Computed values

compound	symmetry	case	method	volume per atom [Å³/atom]	experiment
BaZnTe₂O₇	Ama2	-	r²SCAN	14	volume 14.12 Å³/atom (296 K, diffraction)
CsHO	Cmc2₁	-	PBEsol+SOC	17	-
SrAuP	P6̄m2	-	PET-MAD-S 1.6 (machine-learned potential)	23	-
ordered Ge₀.₅Si₀.₅C	P4̄m2	+2.4% biaxial strain in the (001) plane	TM	11	-
ordered In₀.₆Ga₀.₂Al₀.₂N	Cm	-	LDA	13	-
W₃NbMo₂Ru₃Ni₃	P1̄	-	r²SCAN	14	-
SrZnS₂O₈	P3̄m1	-	r2SCAN+rVV10	13	-
Ca₃LaCd₄Si₄	C2/m	-	GGA-PBEsol	23	-